Simulation summary

When the (11-20) surface of 1T-PdSe2 (P-3m1) (3.8 Å film) is calculated with HISS, the VBM depth below vacuum is 4.82 eV.

We ran r2SCAN+D3(BJ) on the (100) surface plane of tetragonal NaMg₂InSe₄ (sodium magnesium indium selenide) (I-42m) (film thickness 15.6 Å) and found that its E_vac − E_CBM is 4.05 eV.

We ran vdW-DF-cx on the (100) surface of La3InSn3 (C2/m) (11.4 Å film) and found that its DOS near E_F (about ±0.2 eV) is 0.827 states/eV per atom.

We ran PET-OMat-S (machine-learned potential) on the point defect V_{Al}[0] (14-fold site) in tetragonal RuNi₄Al₅ intermetallic (P4/m) (30-atom simulation cell, with respect to the elemental phases) and found that its ΔE_f is 2.74 eV.

We ran r2SCAN on tetragonal ZrTiZnGa intermetallic (I-4m2) and found that its unit-cell edge length a is 4.180 Å and its lattice constant c is 7.741 Å.

We ran PET-OMat-S (machine-learned potential) on monoclinic BiInTlLaSe₄ (P2/m) and found that its polycrystalline shear wave velocity is 1.608 km/s and its Debye temperature (elastic) is 168.9 K.

We ran PBEsol on the (101) surface plane of tetragonal VW intermetallic (P4/nmm) (film thickness 8.2 Å) and found that its DOS near E_F (about ±0.2 eV) is 0.869 states/eV per atom.

We ran TASK on the point defect Se_{Te} in monoclinic CsAlTe₂ (cesium aluminum telluride) (C2/c) (sublattice concentration 1/24) and found that its calculated largest spacing between adjacent energy levels near the Fermi level is 3.653 eV and its calculated E_gap (HOMO-LUMO) is 3.653 eV.

We ran HSE06 on the (110) surface of Sr2Si (Pnma) (4.3 Å film) (remark: doubtful) and found that its VBM depth below vacuum is 2.20 eV.

We ran PBEsol+D3 on the point defect V_{Ga}[0] (next to 3 As and 1 P) in trigonal ordered Ga₀.₇₅Al₀.₂₅P₀.₂₅As₀.₇₅ (P3m1) (32-atom simulation cell, with respect to the elemental phases) (remark: doubtful: it includes the strain energy of another functional's geometry) and found that its ΔE_f is 3.53 eV.

When monoclinic Zr₂CoS₄ (zirconium cobalt sulfide) (Cm) is calculated with HSEsol, the highest spin moment of any atom is 1.632 μ_B.

When the point defect Si_{Sb} in monoclinic ordered AlAs₀.₅Sb₀.₅ (C2/m) (sublattice concentration 1/18) is calculated with HSE06, the ΔE_sub is 0.80 eV.

When a (0001)-oriented slab of Cr₃N₂ (chromium nitride) (around 7 angstroms thick, outermost nitrogen swapped out for oxygen) is calculated with r2SCAN, the workfunction is 5.15 eV.

We ran PET-OMAD-S+D3(BJ) (machine-learned potential) on monoclinic Ca₄Mg₂As₂BiSb (Cm) and found that its ΔH_f is -0.98 eV atom⁻¹.

We ran MACE-MPA-0 (machine-learned potential) on the (110) surface plane of tetragonal Pb₄SnTe₅ (lead tin telluride) (I4/mmm) (film thickness 9.6 Å) and found that its γ_surf is 0.19 J/m2.

When orthorhombic TaGe₂ (tantalum germanide) (Fmmm) is calculated with r2SCAN, the DOS near E_F (about ±0.4 eV) is 0.262 states/eV per atom.

When the point defect Ge_{Sb} (site 4 of 7) in monoclinic InGa₅AlSb₇ (indium gallium aluminum antimonide) (Cm) (sublattice concentration 1/21) is calculated with mBEEF, the calculated E_gap (HOMO-LUMO) is 0.000 eV.

When trigonal Nb₄CoPtAl₆ intermetallic (P-3m1) is calculated with r2SCAN, the atomic volume is 15.1 Å³/atom.

When the point defect V_{Te}[0] (site 2 of 2) in triclinic ordered GaTe₀.₅Se₀.₅ (P-1) (supercell size: 32 atoms) is calculated with r2SCANh, the calculated largest spacing between adjacent energy levels near the Fermi level is 0.622 eV and the calculated E_gap (HOMO-LUMO) is 0.622 eV. When GaTe0.5Se0.5 (alloy, monoclinic, C2/m) is measured, the band gap is 1.8 eV (nanostructure, photoluminescence).

When the point defect Srᵢ[0] in triclinic SrZn₃Ga₉ intermetallic (P-1) (supercell size: 26 atoms) is calculated with SOGGA (remark: doubtful: a label or description may not fit the structure that was computed), the DOS near E_F (about ±0.4 eV) is 0.334 states/eV per atom.

When the point defect Yᵢ[0] in Chevrel-phase Mo₆YSe₈ (supercell size: 30 atoms) is calculated with r2SCAN, the largest atomic shift in the host crystal is 0.565 Å.

We ran r2SCAN+rVV10+SOC on ScIn2N3 (Immm) and found that its hole effective mass m_h* harmonically averaged over directions is 0.451 m_0.

When Hf2InB2 (Cmmm) is calculated with MS0, the DOS near E_F (about ±0.2 eV) is 0.289 states/eV per atom.

We ran HSE06 on the point defect Se_{Bi}[0] in monoclinic InBi₂Se₄I (C2/m) (supercell size: 24 atoms) and found that its calculated largest spacing between adjacent energy levels near the Fermi level is 0.734 eV and its calculated E_gap (HOMO-LUMO) is 0.000 eV.

We ran mBEEF on the (001) surface plane of orthorhombic Mg₂LaY₂ intermetallic (Cmcm) (film thickness 11.0 Å) and found that its DOS near E_F (about ±0.2 eV) is 1.253 states/eV per atom.

When the point defect V_{O}[0] (site 1 of 3) in weberite Sr₂Sb₂O₇ (44-atom simulation cell, with respect to the elemental phases) is calculated with MACE-MPA-0 (machine-learned potential), the ΔE_f is 4.06 eV.

We ran HSE06 on the point defect V_{Ag}[0] in cubic Mg₃AgIn intermetallic (Pm-3m) (30-atom simulation cell, with respect to the elemental phases) (remark: doubtful: it includes the strain energy of another functional's geometry) and found that its ΔE_f is 0.69 eV.

We ran PBEsol on tetragonal Ca₃Mg₄Sc intermetallic (P4/mmm) and found that its DOS near E_F (about ±0.2 eV) is 0.954 states/eV per atom.

We ran PET-MAD-S 1.6 (machine-learned potential) on rhombohedral SnSb₃ (tin antimonide) (R-3m) and found that its ΔH_f is 0.01 eV atom⁻¹.

When cobaltite (CoAsS) is calculated with HSE06, the atomic volume is 14.2 Å³/atom. As measured, it has a volume of 14.49 Å³/atom (diffraction).

We ran PET-MAD-S 1.6 (machine-learned potential) on tetragonal Ti₃Cu₂ intermetallic (I4/mmm) (remark: without LO-TO splitting) and found that its top zone-centre optical mode is 272 cm^-1.

We ran r2SCAN+D3(BJ) on the point defect V_{At}[0] (site 2 of 4) in monoclinic CdAt₃ (C2) (supercell size: 32 atoms) and found that its total spin magnetic moment of the cell is 0.996 μ_B and its highest spin moment of any atom is 0.169 μ_B.